{"formula": "LiNbO3-type magnesium metasilicate", "xc": "r2SCAN", "cell volume per atom [Å^3/atom]": 8.4, "measured": "MgSiO3 (Pbca): volume = 10.40 Å³/atom (diffraction)"}
{"formula": "intermetallic In2AuSn", "sg": "P3m1", "xc": "SevenNet-l3i5 (machine-learned potential)", "cell volume per atom [Å^3/atom]": 26.0}